Simulation summary

Compound & Space group & System & experiment & Theory & Remark & Volume [A^3/atom] \\
\hline
As1 Au4 Ca4 P3 & Imm2 & - & - & PET-OMat-S+D3(BJ) (machine-learned potential) & - & 20.5 \\
Mo1 Nb1 Si1 Ti1 & P4mm & - & - & PET-OMat-S (machine-learned potential) & - & 15.8 \\
sphalerite (ZnS) & - & +0.5% biaxial strain in the (111) plane & unstrained ZnS (F-43m): volume = 19.84 Å³/atom (diffraction) & Stillinger-Weber (force field) & - & 19.8 \\
In1 P1 & - & - & volume = 25.03 Å³/atom (diffraction) & TM & - & 25.4 \\
O3-LiMoO2 & - & - & - & PBEsol & - & 8.8 \\
C3 Ga4 & R-3m & -1.6% biaxial strain in the (0001) plane & - & HISS & - & 11.8 \\
Mo2MnVPt4 & Cmmm & - & - & PET-OMat-S (machine-learned potential) & - & 14.7 \\
chalcopyrite NaPN2 & I-42d & - & volume = 10.78 Å³/atom (diffraction) & r²SCAN & - & 10.7 \\
Bi1 Co1 Te1 & Pmn21 & - & - & HSEsol & - & 21.2 \\
Au3 Bi2 Sn1 & I4/mmm & - & - & OFR2 & - & 24.2 \\
Ga1 In4 P4 Sb1 & Imm2 & at 3 GPa & - & r2SCAN+SOC & - & 25.2 \\
BaAuGa2Al & I-4m2 & - & - & PBEsol & - & 21.8 \\
As4 Li6 Lu1 Y1 & C2/m & - & - & HSE06 & - & 17.1 \\
purple plague (AuAl2) & Fm-3m & -1.5% biaxial strain in the (111) plane & unstrained AuAl2 (Fm-3m): volume = 18.00 Å³/atom (diffraction) & EAM (force field) & - & 20.3 \\
As1 Cd1 Sb1 Sn1 & I212121 & - & - & r2SCAN+SOC & - & 31.6 \\
As1 F4 & P1 & at 1.5 GPa & - & r2SCAN+D3(BJ) & - & 12.9 \\
hexagonal diamond Si & P63/mmc & +0.75% biaxial strain in the (0001) plane & unstrained Si (Fd-3m): volume = 20.02 Å³/atom (298 K, diffraction) & PBEsol & - & 20.3 \\
Al2 B6 Zn1 & P6/mmm & - & - & PBEsol & - & 8.6 \\
Ga1 Hf3 Rh6 Zn2 & Immm & at 15 GPa & - & r²SCAN & - & 14.2 \\
Al5 Rh1 Ti1 & P4/mmm & - & - & LDA & - & 15.5 \\
Pt4 Sc1 Sr2 Y1 Zn2 & C222 & - & - & r²SCAN & - & 22.0 \\
Sn1 Ta1 V2 & Cmcm & -1.5% biaxial strain in the (001) plane & - & r²SCAN & - & 15.9 \\
Cu2 Nb2 V1 & Fmmm & - & - & r²SCAN & - & 14.6 \\
As3 Au1 Ti2 & P-4m2 & - & - & PBEsol & - & 16.9 \\
Ca1 S2 Se2 Zn3 & R3m & - & - & LDA & - & 22.4 \\
C2 Cu1 N3 & Cmcm & +2% biaxial strain in the (001) plane & - & r2SCAN+D3(BJ) & - & 13.3 \\
Ba1 Ge1 Mn1 & P4/nmm & -2% biaxial strain in the (100) plane & unstrained Ba1 Ge1 Mn1 (P4/nmm): volume = 26.93 Å³/atom (diffraction) & r²SCAN & doubtful: this method may have relaxed the cell to another structure than the given one & 30.9 \\
CoPt4Ni & P4/mmm & - & - & PBEsol & - & 13.6 \\
Pt & - & - & volume = 15.09 Å³/atom (diffraction) & LDA & - & 14.7 \\
Ag1 Ba1 Pd1 Sr1 & F-43m & - & - & PET-OMat-S (machine-learned potential) & - & 30.5 \\
La2 Mg1 & I4/mmm & - & - & LDA & - & 30.0 \\
VReS3Se & P3m1 & - & - & r2SCAN+D3(BJ) & - & 17.4 \\